Computed values

## ordered W0.5Mo0.5N [No. 25], +0.75% uniaxial strain along [100]
SevenNet-0 (machine-learned potential) results
volume: 10.4 Å³ per atom

## BiRhO2S [P4mm]
PBE results
volume: 16.5 Å³ per atom

## GaAlNAs [P3m1], +4.5% uniaxial strain along [1-100]
PET-OMat-S (machine-learned potential) results
volume: 17.4 Å³ per atom

## vacancy-ordered double perovskite rubidium hexaiodopalladate, +3% uniaxial strain along [111]
r²SCAN results
volume: 41.1 Å³ per atom
expt.: unstrained Rb2PdI6 (Fm-3m): volume 38.87 Å³/atom (diffraction)

## LuTa3O9 [No. 11]
r²SCAN results
volume: 12.2 Å³ per atom

## IrCoSi4 [No. 166], at 2 GPa
PBEsol results
volume: 13.7 Å³ per atom

## Fe2PtNi [No. 10]
MACE-MPA-0 (machine-learned potential) results
volume: 12.9 Å³ per atom

## Fe2Ga [No. 65], at 9 GPa
PBEsol results
volume: 11.3 Å³ per atom

## ordered PdGe0.5Si0.5 [No. 11]
PET-OMat-S (machine-learned potential) results
volume: 15.9 Å³ per atom

## CdCo3O4 [No. 156]
PBE results
remark: not the ground state
volume: 12.9 Å³ per atom

## PtPdSi2 [No. 11], -0.5% uniaxial strain along [100]
PBEsol results
volume: 14.7 Å³ per atom

## LiNa2CuS2 [P-6m2]
PBEsol results
volume: 17.4 Å³ per atom

## ordered Ge0.25Si0.75 [No. 63]
Tersoff (force field) results
volume: 20.6 Å³ per atom

## spinel iron chromium sulfide [No. 227]
PET-OMat-S (machine-learned potential) results
remark: not the ground state
volume: 17.7 Å³ per atom
expt.: volume 17.83 Å³/atom (diffraction)

## Ba3SnTi2O9 [No. 123], -0.5% biaxial strain in the (100) plane
CHGNet 0.3.0 (machine-learned potential) results
volume: 13.6 Å³ per atom

## BaSb2O6 [P-31m]
PET-OMAD-S (machine-learned potential) results
volume: 15.9 Å³ per atom
expt.: volume 15.59 Å³/atom (294 K, diffraction)

## fcc nickel
r²SCAN results
volume: 10.5 Å³ per atom
expt.: volume 10.94 Å³/atom (293 K, diffraction)

## W7Nb [No. 115]
GFN1-xTB (tight binding) results
volume: 17.4 Å³ per atom

## Co3Ag [No. 47]
EAM (force field) results
volume: 12.9 Å³ per atom

## Cs2NaBiI6 [No. 225]
r²SCAN results
volume: 47.2 Å³ per atom

## HfNbCN [No. 123], +0.5% biaxial strain in the (001) plane
PBEsol results
volume: 11.3 Å³ per atom

## AgMgAuSn [No. 216], at 3 GPa
PBEsol results
volume: 18.3 Å³ per atom

## In2PSb [R3m], +1.5% uniaxial strain along [0001]
vdW-DF-cx results
volume: 30.8 Å³ per atom

## K4ZnP2 [No. 166]
PBEsol results
volume: 33.2 Å³ per atom
expt.: volume 34.53 Å³/atom (diffraction)

## BaPb2Bi2 [P-3m1]
LAK results
remark: doubtful: it relaxed to a cell whose proportions differ from the given one's by over 8%
volume: 44.0 Å³ per atom

## ordered SnS1.5Se0.5 [No. 156]
r²SCAN+D3(BJ) results
volume: 23.7 Å³ per atom

## CSi3 [R3m]
PBE results
volume: 14.8 Å³ per atom

## cubic titanium carbide
optB86b-vdW results
volume: 10.1 Å³ per atom
expt.: volume 10.13 Å³/atom (diffraction)

## CdAl [No. 227]
MACE-MPA-0 (machine-learned potential) results
volume: 20.6 Å³ per atom

## HfCoSi2 [No. 47]
PET-OMat-S (machine-learned potential) results
volume: 14.1 Å³ per atom

## Sr2ZrRuO6 [P4/mbm]
LDA results
volume: 12.4 Å³ per atom

## Sr2HfTiO6 [No. 87], +3.6% biaxial strain in the (001) plane
PET-OMat-S (machine-learned potential) results
volume: 13.7 Å³ per atom